Calculated properties

According to HSE06, with r2SCAN's spin-orbit correction, Cd₅TeSe₄ in P3m1 has a calculated absorber band gap in the cell of 0.58 eV. Experiment gives CdSe0.8Te0.2 (alloy, P63mc) a band gap of 1.56 eV (film, optical absorption). According to r²SCAN, a (001)-oriented W₂Al surface in I4/mmm has a surface energy σ of 2.39 J m-2. At the r²SCAN level, a (100)-oriented La₃CoSi₂ surface in Pnma shows a workfunction of 2.83 eV. According to r2SCAN+rVV10, CdSnSbP in Cc has a formation energy from the elements of -0.09 eV atom⁻¹. According to r²SCAN, NbAu in Pmmn has a pressure coefficient dν/dP of the highest optical mode at Γ of 2.02 cm⁻¹ per GPa, a mode Grüneisen parameter γi for the highest zone-centre optical mode of 1.70, a pressure-induced shift rate of the highest-frequency Raman peak of 2.02 cm⁻¹ per GPa, a smallest zone-centre mode Grüneisen parameter γi (ω > 50 cm⁻¹) of 1.70, a hydrostatic bulk modulus of 189 GPa and an ω_max(Γ) without LO-TO splitting of 224 cm^-1. According to optB86b-vdW, Cu₂MgSnTe₄ in I-42m has a ρ_calc of 5.37 g cm⁻³ and an energy relative to competing phases of 46 meV/atom. According to r2SCAN+DMFT at 600 K with a fixed double counting, W₅Mn₄Ru in P4/mmm (double counting: fixed, bands: r2scan, kelvin: 600) has a minimum of the magnetic-ion character at the VBM and at the CBM (DMFT, 0 if gapless or if the gap is set by a wide band) of 0.00 % and a DMFT average long-lived local moment per Mn atom of 0.46 μB. According to r2SCAN+rVV10, NaAsS₂ in P2₁/c has a formation energy from the elements of -0.72 eV atom⁻¹. According to PBEsol, Zr3Fe in Cmcm has a ρ_calc of 7.14 g cm⁻³, an energy relative to competing phases of -17 meV/atom and a DOS(EF) of 1.08 per eV per atom. According to r²SCAN, Y2Rh3Al9 in Cmcm has a formation energy from the elements of -0.89 eV atom⁻¹. According to r2SCAN+rVV10, CuP4S3Br in P-1 has a ρ_calc of 2.87 g cm⁻³, an energy relative to competing phases of -1 meV/atom and an E_coh of 3.48 eV atom⁻¹. At the r2SCAN+U level, Cs₄V₂O₇ in C2/m shows a modulus of rigidity of 15 GPa and an E of 39 GPa. At the HSE06 level, Ba3P14 in P21/c shows a calculated minimum vertical gap between the valence and conduction bands of 2.56 eV. At the r2SCAN+rVV10 level, Ba₂InSbS₅ in Pnma shows a total magnetic moment per atom of 0.00 μB per atom. At the r2SCAN+U+rVV10 level, MnTaOF₅·4H₂O in P2₁ shows a ρ_calc of 3.50 g cm⁻³ and an energy relative to competing phases of 3 meV/atom. At the rev-vdW-DF2, from the elastic constants level, orthorhombic SiS2 in Ibam shows a compressional wave speed in the polycrystal of 3.59 km s⁻¹, a transverse elastic wave velocity vt of the polycrystalline material of 1.91 km s⁻¹ and a Debye temperature θD calculated from elastic constants of 156 K. At the r2SCAN+U level, beta-CuB₄O₇ shows a calculated minimum vertical gap between the valence and conduction bands of 2.54 eV. According to r2SCAN+U, LiMo2O4 in Imma has a total magnetic moment per atom of 0.00 μB per atom. At the the RPA on the volume (on r2SCAN's orbitals) level, kotoite (Mg₃(BO₃)₂) shows a RPA equilibrium volume of 9.27 Å3/atom. As measured, it has a volume of 9.29 Å³/atom (diffraction). According to r²SCAN, Rb₃AuGe₄ in Pmmn has a ρ_calc of 4.65 g cm⁻³, an energy relative to competing phases of -54 meV/atom and an E_coh of 2.96 eV atom⁻¹. According to r²SCAN, Rb₃BS₃ in P2₁/c has a total magnetic moment per atom of 0.00 μB per atom. According to DD-r2SCANH, Li2O in Fm-3m has an excess of the smallest direct bandgap over the fundamental bandgap at the DD-r2SCANH level of 0.53 eV. According to r²SCAN, Ba₂MnTeO₆ in Fm-3m has a total magnetic moment per atom of 0.00 μB per atom. According to r²SCAN, the (121) surface of Sc3Mn4Ge4 in Immm has a workfunction of 4.11 eV. According to HSEsol, Sr₂PtB₁₀ in Pbam has a volume per atom of 10.8 Å3/atom. At the r²SCAN level, the (100) face of mullite-type PbAlO(BO₃) shows a surface energy σ of 1.02 J m-2. At the r²SCAN level, a (0001)-oriented ScRuGe surface in P-62m shows a surface energy σ of 2.00 J m-2. According to AFQMC on cohesion (with the RPA's size correction), rocksalt-derived Mg₂NbN₃ in C2/m has an AFQMC cohesive energy of 5.33 eV atom⁻¹ and a correlation fraction of the cohesive energy (E_coh^corr/E_coh) of 48 %. At the r²SCAN level, CaGeN in P4/nmm shows a volume per atom of 15.9 Å3/atom. At the r²SCAN level, B2 CaO shows a volume per atom of 12.2 Å3/atom. In the lab, CaO (Fm-3m) shows a volume of 13.92 Å³/atom (300 K, diffraction). At the r²SCAN level, BaPt₂S₃ in P4₁2₁2 shows a ρ_calc of 7.20 g cm⁻³, an energy relative to competing phases of 0 meV/atom and an E_coh of 4.88 eV atom⁻¹. At the r2SCAN+U level, Cu₅FeO₈ in P-1 shows a bulk modulus B0 of 108 GPa.